Formula	Symmetry	Theory	Theoretical E$_{gap}$ [eV]	experimental value
K2PbO2	P-1	r2SCAN meta-GGA	2.2	-
CuZnTe$_2$	P3m1	GGA-PBE	0.0	-
GeSe	P-3m1	HSE06 hybrid DFT	1.4	GeSe (Pnma): band gap 1.0 eV (single crystal, optical absorption)
TlInF$_6$	R-3	r²SCAN+rVV10	3.5	-